Simulation summary

crystal & space group & system & theory & remark & result & observed \\
\hline
TbVO4 & I41/amd & - & r²SCAN+D4 & - & single-crystal elastic constant C33 332 GPa; single-crystal elastic constant C44 49.2 GPa; single-crystal elastic constant C66 16.4 GPa & C66 = 13.1 GPa \\
perovskite KCuF$_3$ & I4/mcm, #140 & - & r²SCAN-L & - & lattice parameter a 5.832 angstrom; c lattice constant 7.851 angstrom & a = 5.857, c = 7.849 Å \\
pyrite-type NiS$_2$ & - & - & LAK & - & volume 17 Å³ per atom & volume = 15.33 Å³/atom (diffraction) \\
orthorhombic GeS & - & - & revPBE+D3 & D3 may have made this false & volume 22 Å³ per atom & volume = 20.48 Å³/atom (diffraction) \\
tetragonal ZrSiS & P4/nmm, #129 & - & r²SCAN+D3 & - & heat of formation -1.4 eV atom⁻¹ & - \\
orthorhombic BaNiF$_4$ & Cmc2$_1$, #36 & - & r²SCAN0 & - & m$_{spin}$(Ni) 1.76 μ_B & ordered moment = 1.96 μB (orthorhombic, for Ni, 4.2 K) \\
TiBr2 & P-3m1 & - & PBE+D3 & - & lattice parameter a 3.579 angstrom; c lattice constant 6.464 angstrom & a = 3.629, c = 6.492 Å (CdI2 type) \\
cubic perovskite BaTiO$_3$ & - & - & DFT (LDA) & - & volume 12 Å³ per atom & volume = 12.86 Å³/atom (diffraction) \\
LiMgPO4 & Pnma & - & r²SCAN+rVV10 & - & cohesive energy 5.44 eV atom⁻¹ & - \\
CrAs & Pnma & - & optB88-vdW & - & bulk modulus B$_0$ 85 GPa & - \\
rhombohedral KIO$_3$ & - & - & RPBE & it relaxed far from the starting structure; of the electrons alone, at long wavelengths & n 1.67; double refraction 0.107 & KIO3 (monoclinic): refractive index = 1.7 (single crystal, at 589 nm, least principal value) \\
CuHg(SeO3)2 & P21/c & - & optB88-vdW & - & m$_{spin}$(Cu) 0.58 μ_B & - \\
HgCdSBr & Cmmm & - & optB88-vdW & - & lattice parameter a 9.555 angstrom; b-axis lattice constant 16.855 angstrom; c lattice constant 5.534 angstrom & - \\
rock-salt NaF & Fm-3m, #225 & - & RPBE & - & lattice parameter a 4.819 angstrom & a = 4.624 Å (rock salt) \\
tetragonal TbB$_4$ & P4/mbm, #127 & - & HSE06+D3 & - & bulk modulus B$_0$ 197 GPa & bulk modulus = 176.1 GPa (powder, 295 K, diamond-cell XRD to 10 GPa) \\
alpha-BiB$_3$O$_6$ & C2, #5 & - & r²SCAN+rVV10 & - & single-crystal elastic constant C33 138 GPa; single-crystal elastic constant C44 21.2 GPa; single-crystal elastic constant C66 77.7 GPa & - \\
orthorhombic GdPd & Cmcm, #63 & - & AM05 & - & volume 22 Å³ per atom & volume = 22.41 Å³/atom (diffraction) \\
orthorhombic NaNO$_2$ & Imm2, #44 & - & BLYP & - & shear modulus (isotropic average) 11.2 GPa; orientation-averaged Young's modulus 28.8 GPa; effective isotropic Poisson ratio 0.290; single-crystal elastic constant C11 27.7 GPa; single-crystal elastic constant C12 13.7 GPa; single-crystal elastic constant C13 12.1 GPa & - \\
monoclinic Na$_2$CdSnS$_4$ & C2, #5 & on the r2SCAN+rVV10 structure & QSGW with the vertex & - & calculated band gap 3.8 eV & - \\
inyoite (CaB$_3$O$_3$(OH)$_5$·4H$_2$O) & - & - & r²SCAN0 & - & heat of formation -1.7 eV atom⁻¹ & - \\
rock-salt LiCl & - & - & DFT-HSE06 & - & lattice parameter a 5.119 angstrom & a = 5.13 Å (rock-salt (B1), 298 K) \\
chalcopyrite AgInSe$_2$ & - & - & LAK & - & volume 30 Å³ per atom & volume = 27.27 Å³/atom (diffraction) \\
orthorhombic Ru$_2$Si$_3$ & Pbcn, #60 & - & PET-OMat (a learned potential that was trained on PBE), at its own relaxed structure and not DFT's & - & volume 14 Å³ per atom & volume = 13.45 Å³/atom (diffraction) \\
tetragonal RuIn$_3$ & P4$_2$/mnm, #136 & - & RPBE & - & heat of formation -0.1 eV atom⁻¹ & - \\
Ti2CS & P63/mmc & - & vdW-DF3-opt2 & - & bulk modulus B$_0$ 190 GPa & bulk modulus = 145 GPa (sound velocities) \\
rhodochrosite (MnCO3) & R-3c & - & LDA, Reuss's bound, as under hydrostatic pressure & - & bulk modulus B$_0$ 114 GPa & bulk modulus = 108 GPa (compression equation of state) \\
orthorhombic BaSO$_4$ & Pnma, #62 & - & PBE+D3 & of the electrons alone, at long wavelengths & n 1.69; double refraction 0.0153 & refractive index = 1.64 (pigment), size of the birefringence = 0.012 (barytes, at 589 nm, gamma minus alpha) \\
α-NaVO$_3$ & - & - & r²SCAN0 & - & volume 14 Å³ per atom & NaVO3 (Cc): volume = 13.74 Å³/atom (diffraction) \\
orthorhombic ZrI$_3$ & Pmmn, #59 & - & PET-OMat (a learned potential that was trained on PBE), at its own relaxed structure and not DFT's & in space group P6_3/mcm & heat of formation -1.0 eV atom⁻¹ & ZrI3 (phase not stated): formation enthalpy = -397.48 kJ/mol (298 K) \\
cubic perovskite TlMnCl3 & Pm-3m & - & HSEsol & - & calculated band gap 4.7 eV & - \\
NaSb & P21/c & - & r²SCANh & - & calculated band gap 1.1 eV & band gap = 0.82 eV \\
monoclinic Tl$_2$Te$_3$ & Cc, #9 & - & MS2 & - & lattice parameter a 11.839 angstrom; b-axis lattice constant 6.681 angstrom; c lattice constant 10.157 angstrom; interaxial angle β 121.97 ° & - \\